Simulation summary

We ran rigid-ion Morse (force field) on ordered Ba0.5Sr0.5TiO3 (space group #8) ((001) in-plane biaxial strain of +2%) (remark: doubtful) and found that its strain energy is 6.837 meV per atom and its average in-plane normal stress (+ tensile, − compressive) is 4.236 GPa.
When PbSnSeTe (space group #160) ((0001) in-plane biaxial strain of -3.6%) is calculated with LDA, the average volume per atom is 28 Å³ per atom.
We ran PET-OMat-S (machine-learned potential) on In6AlP5As2 (space group #160) ((0001) in-plane biaxial strain of +1.5%) and found that its average volume per atom is 27 Å³ per atom.
We ran PBEsol on WGe (space group #198) and found that its E_form is 0.0 eV per atom.
We ran PBE on TiBiO3 (space group #221) and found that its magnetic moment per atom is 0.0 μ_B/atom.
We ran PBE on Mg2PdZn (space group #123) ([110] axis strained uniaxially by -1%) (remark: doubtful) and found that its Fermi-surface average of vF is 9.901 10⁵ m/s.
We ran HSE06@PBE on a nanosheet of Zn2PI (remark: doubtful) and found that its electron affinity (EA) is 2.9 eV.
When a nanosheet of GeSb2S4 (constrained to the GeSb2Se4 lattice) is calculated with LDA (remark: doubtful), the workfunction is 5.5 eV.
When GeSi2O6 (space group #21) ((001) in-plane biaxial strain of +2.4%) is calculated with PBE, the computed E_gap is 4.5 eV.
When HfGeO4 (space group #113) is calculated with PBE, the elastic stiffness coefficient c13 is 139.5 GPa, the elastic stiffness coefficient c33 is 448.1 GPa, the elastic stiffness coefficient c44 is 110.8 GPa, the νH is 0.269, the longitudinal sound velocity vl (polycrystalline) is 6.698 km/s and the aggregate shear-wave velocity VS is 3.763 km/s.
We ran r²SCAN+D3(BJ) on Sb2Se2Te (space group #166) and found that its computed E_gap is 0.3 eV.
We ran PET-MAD-S 1.6 (machine-learned potential) on CaPb2Zr3O9 (space group P4mm) and found that its average volume per atom is 14 Å³ per atom.
We ran PET-MAD-S 1.6 (machine-learned potential) on 2H-Ge (strained +3.6% in shear between [11-20] and [0001]) and found that its strain energy is 3.008 meV per atom and its shear stress τ is 1.169 GPa.
We ran PBE on Ge4TiSnO8 (space group #10) and found that its E_form is -1.5 eV per atom.
When Ca2FeTaO6 (space group #123) is calculated with WC, the computed E_gap is 0.0 eV.
When ordered K0.5Rb1.5NiO2 (space group #38) ((001) in-plane biaxial strain of +1.2%) is calculated with PBE, the cell length a is 6.006 angstrom, the lattice constant b is 6.012 angstrom, the unit cell dimension c is 13.00 angstrom, the mass density is 3.374 g cm⁻³, the average nearest-neighbor distance is 2.158 angstrom and the minimum distance from O to its nearest neighbors is 1.697 angstrom.
When NiPt2 (space group #225) is calculated with MACE-MPA-0 (machine-learned potential), the lowest zone-centre optic mode frequency (negative when imaginary) is 120.4 cm-1.
We ran PBE on ordered ZnSe0.5Te0.5 (space group #6) ((001) in-plane biaxial strain of -2.25%) and found that its orientationally averaged effective hole mass (harmonic average) is 0.230 mₑ.
When Mg5CdO6 (space group #12) is calculated with MACE-MPA-0 (machine-learned potential), the E_form is -2.5 eV per atom.
We ran revPBE on phenacite-type Ge3N4 ([1-100] axis strained uniaxially by +2.4%) and found that its computed E_gap is 2.1 eV.
As measured, Si0.5Ge0.5 (diamond-type random alloy, Fd-3m) has a highest zone-centre phonon of 490 cm⁻¹ (film, 300 K, Raman scattering). When ordered Si0.5Ge0.5 (space group #51) ((010) biaxial strain, ε∥ = -3%, ε⊥ = 0) is calculated with PBEsol (remark: without LO-TO splitting), the ω_max(Γ) is 520 cm-1.
We ran PET-OMat-S (machine-learned potential) on ordered Na0.25Cs0.75H (space group #47) (remark: without LO-TO splitting) and found that its ω_max(Γ) is 767 cm-1.
When RhCuAl (space group #74) (pressurized to 12 GPa) is calculated with PBEsol, the average volume per atom is 13 Å³ per atom.
When BAlN2 (space group #187) is calculated with PBEsol (remark: doubtful), the unit cell dimension c is 4.516 angstrom.